Simulation summary

BaTa2O6 (space group P-31m), +1.6% biaxial strain in the (0001) plane, other dimensions held | DD-r2SCANH | calculated smallest direct gap: 6.826 eV; vs experimental value: unstrained BaTa2O6 (tetragonal, P4/mbm): band gap = 3.8 eV
BaTe2Y (space group P4/mmm) | r2SCAN | density of states within about 0.2 eV of the Fermi level: 0.438 states/eV per atom | mean Fermi velocity: 6.239 10⁵ m/s | Drude plasma energy (mean over directions): 3.733 eV | Drude plasma energy (in the basal plane): 3.767 eV | Drude plasma energy (along c): 3.666 eV | resistivity times mean free path, ρλ (mean over directions): 23.73 10⁻¹⁶ Ω m²
AgCuSb (space group F-43m) | r2SCAN | lattice constant a: 6.158 Å | density: 8.338 g/cm³ | mean distance to the nearest neighbour: 2.667 Å
Cs3F3O3W (space group R3) | r2SCAN | volume: 21.6 Å³/atom
MoSi2-type PdTi2, -0.75% strain applied along the [100] axis | EAM (force field) | volume: 17.2 Å³/atom; vs experimental value: unstrained PdTi2 (I4/mmm): volume = 16.00 Å³/atom (diffraction)
AlCaGeH (space group P3m1) | HSE06 | formation energy: -0.50 eV/atom
Ba2CaO3S3Zn3 (space group R3) | r2SCAN | lattice constant a: 6.813 Å | lattice constant c: 17.77 Å | density: 4.569 g/cm³ | mean distance to the nearest neighbour: 2.153 Å | shortest distance from Ba to its first shell of neighbours: 2.521 Å | longest distance from Ba to its first shell of neighbours: 2.532 Å
Cd3ZnSe4 (space group R3m), at 2 GPa | PBEsol | volume: 25.7 Å³/atom
AsIn5P3Sb (space group Cm) | r2SCAN | hole mass (harmonic mean over directions): 0.081 m_e
AsHgP (space group Cm) | rVV10 | volume: 26.1 Å³/atom
AgAl (space group P42/mmc) | r2SCAN | volume: 16.4 Å³/atom; vs experimental value: AgAl (R-3m): volume = 17.18 Å³/atom (diffraction)
AlInN2 (space group P-4m2), +2% strain applied along the [100] axis | r2SCANh | calculated smallest direct gap: 2.113 eV; vs experimental value: Al0.5In0.5N (alloy, wurtzite, P63mc): optical gap = 2.56 eV (film, sputtered on sapphire, degenerate n-type 10^20-10^21 cm-3, Burstein-Moss shifted)
AuO2Sc (space group P6_3/mmc), +0.5% isotropic strain within the (0001) plane | PET-OMat-S (machine-learned potential) | volume: 14.3 Å³/atom
BiNaO6Sc2 (space group R3), P = 8 GPa | optPBE-vdW (remark: without LO-TO splitting) | highest zone-center phonon frequency: 668 cm-1
AlMnSn (space group Pnma) | r2SCAN | density: 7.268 g/cm³ | mean distance to the nearest neighbour: 2.611 Å | lattice constant a: 6.534 Å | lattice constant b: 3.252 Å | lattice constant c: 8.630 Å | mean distance from the Sn site to its 14 nearest neighbours: 2.923 Å
PbHfO3 (lead hafnate) (space group P2_1/m) | PET-OMAD-S (machine-learned potential) (remark: without LO-TO splitting) | highest zone-center phonon frequency: 654 cm-1
AgAuIn (space group R-3m) | r2SCAN | lowest optical phonon at the zone centre (negative if imaginary): 15.53 cm⁻¹
ScInZnSe3 (space group Cmcm), -1% biaxial strain in the (010) plane | r2SCANh | volume: 24.6 Å³/atom
Al2GaMg2 (space group P2/m) | PBEsol | lowest optical phonon at the zone centre (negative if imaginary): 66.28 cm⁻¹
RbHgScF6 (space group P312) | r2SCAN | volume: 19.2 Å³/atom
CoSi2Y (space group Cmcm) | MS1 | density of states within about 0.2 eV of the Fermi level: 0.348 states/eV per atom
Cd2Hg2SSeTe2 (space group Amm2) | SCAN (remark: doubtful: it includes the strain energy of another functional's geometry) | energy of mixing from Hg4SSeTe2 and Cd4SSeTe2 in the Amm2 structure: 5.472 meV/atom
1T-TaS2 (space group P-3m1), +3.6% uniaxial strain along [11-20] | HSE06+D3(BJ) (remark: without LO-TO splitting) | highest zone-center phonon frequency: 394 cm-1; vs experimental value: unstrained TaS2 (2H, P63/mmc): highest zone-centre phonon = 400 cm⁻¹ (Raman spectroscopy)
Ti4WCo5 (space group P4/mmm) | HSE06 (remark: doubtful) | spin polarisation near the Fermi level: 31.23 %